PBE+D3(BJ) run on NbPt2Se3S3, two-dimensional crystal finished: mean distance to the nearest neighbour = 2.468 Å, height between the outermost atoms = 13.29 Å, lattice constant a = 3.568 Å, mean distance from the Nb site to its 6 nearest neighbours = 2.570 Å
r2SCAN+rVV10 run on CrZn3As2Cl2 [Cmm2, orthorhombic] finished: density of states within about 0.2 eV of the Fermi level = 0.228 states/eV per atom, spin polarisation near the Fermi level = 96.55 %, largest spin moment on one atom = 3.459 μB
DFT-PBE run on SrHfO3 [P4/mbm, tetragonal] finished: volume = 14.1 Å³ per atom
DFT-PBEsol run on ScPb2NbO6 [Amm2] finished: static permittivity = 48.3
DFT-PBEsol run on ZrNbH4 [R-3m, rhombohedral] finished: density of states within about 0.2 eV of the Fermi level = 0.344 states/eV per atom
DFT-PBE run on Pb3STe2 [I4/mmm, tetragonal], +2.4% [001] uniaxial strain finished: energy relative to the unstrained cell = 5.463 meV/atom, uniaxial stress, positive in tension = 2.057 GPa
GFN1-xTB (tight binding) run on Si3C5 [P-43m, cubic] finished: calculated band gap = 1.98 eV
PET-OMAD-S (machine-learned potential) run on Li13Al5 [P-3m1, trigonal] finished: volume = 16.4 Å³ per atom
PBE+D3(BJ) run on InSbSe2Te [R3m, rhombohedral] finished: density = 6.376 g/cm³, mean distance to the nearest neighbour = 2.845 Å, lattice constant a = 4.080 Å, lattice constant c = 28.30 Å, mean distance from the In site to its 6 nearest neighbours = 2.813 Å
SevenNet-0 (machine-learned potential) run on ordered Hf0.5Zr0.25Ti0.25O2 [Cm, monoclinic], -3% biaxial strain in (010), no Poisson relaxation finished: energy relative to the unstrained cell = 33.05 meV/atom, mean in-plane stress, positive in tension = -13.65 GPa
GLLB-SC run on CuAu-ordered AlInAs2 [P-4m2], -0.8% uniaxial strain along [110] finished: mean electron mass = 0.09 electron masses
DFT-PBE run on Sn6SSe2Te3 [C2/m] finished: volume = 29.6 Å³ per atom
PET-MAD-S 1.6 (machine-learned potential) run on YSc2N3 [P-3m1, trigonal] finished: energy of formation = -2.10 eV per atom
DFT-PBEsol run on CsCl-type AlRu finished: elastic constant C44 = 137.1 GPa, Poisson's ratio (Hill average) = 0.278, longitudinal speed of sound in a polycrystal = 6.822 km/s, transverse speed of sound in a polycrystal = 3.786 km/s, elastic Debye temperature = 531.5 K [measured: Poisson's ratio 0.28 (polycrystal, experimental column of Table 8)]
SevenNet-l3i5 (machine-learned potential) run on ordered Sc0.25Ga0.25Al0.5N [P-42m, tetragonal] finished: elastic constant C44 = 100.6 GPa
DFT-PBEsol run on VIr3 [Pm-3m, cubic], with the lattice vectors of VPt3 finished: calculated band gap = 0.00 eV
DFT-PBE run on hexagonal ReB2 finished: density of states within about 0.2 eV of the Fermi level = 0.213 states/eV per atom
DFT-PBE run on MgZn3S2Se2 [P3m1] finished: lattice constant a = 3.989 Å, lattice constant c = 13.12 Å, density = 4.066 g/cm³, mean distance to the nearest neighbour = 2.427 Å, shortest distance from Se to its first shell of neighbours = 2.461 Å, longest distance from Se to its first shell of neighbours = 2.517 Å
rev-vdW-DF2 run on ordered WS1.5Se0.5 [P3m1, trigonal] finished: density = 8.204 g/cm³, mean distance to the nearest neighbour = 2.451 Å, lattice constant a = 3.208 Å, lattice constant c = 12.33 Å, mean distance from the W site to its 6 nearest neighbours = 2.464 Å
SevenNet-0+D3(BJ) (machine-learned potential) run on ordered Sb2Se0.5Te2.5 [P1, triclinic] finished: lowest optical phonon at the zone centre (negative if imaginary) = 27.53 cm⁻¹
SevenNet-0 (machine-learned potential) run on NdAuPb [P-3m1, trigonal] (remark: without LO-TO splitting) finished: top optical phonon = 122 cm⁻¹
DFT-PBEsol run on ordered Zr0.5Ti0.5Si0.5Ge0.5 [Pm, monoclinic] finished: lattice constant a = 5.192 Å, lattice constant b = 3.744 Å, lattice constant c = 6.801 Å, density = 6.025 g/cm³, mean distance to the nearest neighbour = 2.574 Å, β of the conventional cell = 90.92 °
PET-OMat-S+D3(BJ) (machine-learned potential) run on ordered W0.5Mo0.5STe [P-6m2, hexagonal], +3% equibiaxial strain in (0001) finished: energy relative to the unstrained cell = 23.02 meV/atom, mean in-plane stress, positive in tension = 5.750 GPa
WC run on TaTe2, two-dimensional crystal finished: density of states within about 0.2 eV of the Fermi level = 0.687 states/eV per atom
DFT-PBEsol run on MnTi2O4 [Fd-3m], +1.5% uniaxial strain along [110], other dimensions held finished: density of states within about 0.4 eV of the Fermi level = 0.545 states/eV per atom, spin polarisation near the Fermi level = -33.38 %, largest spin moment on one atom = 3.627 μB, energy relative to the unstrained cell = 1.896 meV/atom, uniaxial stress, positive in tension = 3.801 GPa
DFT-PBEsol run on ordered W0.5Mo0.5 [Cmme, orthorhombic], at p = 12 GPa finished: longest distance from W to its first shell of neighbours = 2.706 Å, change in volume = -3.580 %
DFT-PBEsol run on TaWTi6C8 [P2/m], -1.5% uniaxial strain along [010] finished: volume = 10.0 Å³ per atom
DFT (LDA) run on ThSi2 [I4/mmm, tetragonal] finished: mean Fermi velocity = 5.882 10⁵ m/s, energy relative to the I41/amd structure = 307.4 meV/atom
DFT (LDA) run on WSnSe4 [P-6m2, hexagonal] finished: volume = 21.7 Å³ per atom
DFT-PBEsol run on B1 AlN, +2% biaxial strain in (111), no Poisson relaxation (remark: without LO-TO splitting) finished: top optical phonon = 420 cm⁻¹ [measured: AlN (F-43m): highest zone-centre phonon 646 cm⁻¹ (film, infrared spectroscopic ellipsometry)]
DFT-PBEsol run on TiRuTe [F-43m] finished: hole mass (harmonic mean over directions) = 0.607 m_e, shear modulus (Hill average) = 58.76 GPa, Young's modulus (Hill average) = 157.4 GPa, elastic constant C11 = 242.0 GPa, elastic constant C12 = 123.7 GPa
PET-OMat-S (machine-learned potential) run on B11 TiCu, -0.5% equibiaxial strain in (100) finished: volume = 14.3 Å³ per atom [measured: unstrained TiCu (P4/nmm): volume 14.22 Å³/atom (diffraction)]